First-principles data

| crystal | space group | functional | Debye temperature ΘD from the average sound velocity [K] | experimental value |
|---|---|---|---|---|
| sodium yttrium scandium selenide Na₂YScSe₄ | P2/m, No. 10 | PBEsol | 291.1 | - |
| lithium magnesium phosphide LiMgP | R3̄m, No. 166 | PBEsol | 564.7 | - |
| Ta3Ni | P4/mmm | HSE06 | 250.7 | - |
| Ti-V-Rh compound Ti₂VRh | P4/mmm, No. 123 | HSE06 | 454.6 | - |
| ordered In₀.₅Al₁.₅O₃ | Cm, No. 8 | PBEsol | 617.4 | - |
| ordered PbS₀.₂Se₀.₄Te₀.₄ | R3m, No. 160 | PBEsol | 200.1 | - |
| vanadium aluminium carbide (V₂AlC) | R3̄m, No. 166 | PBEsol | 571.9 | V2AlC (P63/mmc): Debye temperature = 696 K (polycrystal, from elastic constants, ultrasonic speeds of sound) |
| KNa₄CuO₂Se | P4/mmm, No. 123 | PBEsol | 302.1 | - |
| Ru-Ni compound Ru₃Ni | P6̄m2, No. 187 | PBEsol | 526.0 | - |
| SrSiTeO6 | P-6c2 | PBEsol | 482.4 | - |
| Nb-Ru compound Nb₂Ru | I4/mmm, No. 139 | r2SCAN | 344.4 | - |
| CuGeAsTe | R3m, No. 160 | PBEsol | 209.3 | - |
| ordered ScP₀.₂₅As₀.₂₅Sb₀.₅ | P2/m, No. 10 | PBEsol | 354.3 | - |
| MgSn2HgS4 | P2/m | r2SCAN | 205.9 | - |
| ordered Mg₀.₂Cd₀.₆Hg₀.₂O | P1, No. 1 | MACE-MPA-0 (machine-learned potential) | 236.6 | - |
| Li2TlSbBr6 | R-3 | optB88-vdW | 137.6 | - |
| LiGaSnS4 | I-4 | PBEsol | 250.3 | - |
| Ti-Cr-Ru-Ir compound TiCrRu₂Ir₄ | P4/mmm, No. 123 | PET-OMat-S (machine-learned potential) | 447.2 | - |
| YScZn4 | C2/m | r2SCAN | 314.0 | - |
| Sc-Ir-Ga compound ScIrGa | P6̄m2, No. 187 | PBEsol | 277.4 | - |
| niobium titanium molybdenum boride NbTi₂MoB₄ | Amm2, No. 38 | PBEsol | 851.3 | - |
| Ga₄B₃Sb₇ | R3m, No. 160 | PBEsol | 303.9 | - |
| francium yttrium oxide FrYO₂ | P6₃/mmc, No. 194 | PBEsol | 293.9 | - |
| CuNbAl2 | P4/mmm | PBEsol | 529.5 | - |
| barium magnesium oxide BaMgO₂ | Cmcm, No. 63 | PET-OMAD-S (machine-learned potential) | 361.7 | - |
| epsilon-iron monosilicide | - | PBEsol | 717.6 | Debye temperature = 690 K (from elastic constants, ultrasonic elastic constants) |
| CsKPdCl4 | Pmmm | BEEF-vdW | 146.5 | - |
| RbHI2 | I4/mcm | PBEsol+D3(BJ) | 110.9 | - |
| ordered Ta₀.₅Nb₀.₅Mo | F4̄3m, No. 216 | SevenNet-l3i5 (machine-learned potential) | 206.4 | - |
| Sc-Ag-Ga compound ScAgGa₂ | P4/mmm, No. 123 | PBEsol | 329.5 | - |
| ordered Sn₀.₂₅Si₀.₇₅ | Fmm2, No. 42 | PET-OMAD-S (machine-learned potential) | 336.4 | - |
| CsIrSe2 | P63/mmc | SOGGA11 | 211.5 | - |